Simulation summary

| formula | symmetry | system | theory | remark | mean atomic volume [A^3/atom] | measured |
|---|---|---|---|---|---|---|
| BeCd4Se5 | R3m | - | r2SCAN meta-GGA | - | 26.5 | - |
| SrNbO3 | I4/mcm | - | r2SCAN meta-GGA | - | 13.1 | SrNbO3 (Pnma): volume 13.07 Å³/atom (diffraction) |
| 4H-Au | - | - | r2SCAN meta-GGA | - | 17.6 | Au (Fm-3m): volume 16.88 Å³/atom (293 K, diffraction) |
| AcScSeO6 | P312 | - | r2SCAN+D3(BJ) | - | 13.7 | - |
| Al6P3AsSb2 | P3m1 | - | r2SCAN meta-GGA | - | 23.7 | - |
| Cu7Si | Fm-3m | -1% uniaxial strain along [110] | GFN1-xTB (tight binding) | - | 13.9 | - |
| ScLu2AlO6 | C2/m | - | MACE-MPA-0 (machine-learned potential) | - | 11.3 | - |
| Zr2GaS4 | P2/m | - | MACE-MPA-0 (machine-learned potential) | - | 23.7 | - |
| LaCrSi2 | Cmcm | - | HSE12s | not the ground state; doubtful | 20.7 | - |
| Cu3TaSe2Te2 | Cmm2 | - | r2SCAN meta-GGA | - | 24.7 | - |
| Ag3SbTe4 | I-42m | - | HSE12s | - | 33.6 | - |
| SbGa3N2As2 | P3m1 | - | PET-MAD-S 1.6 (machine-learned potential) | doubtful: this method may have relaxed the cell to another structure than the given one | 18.2 | - |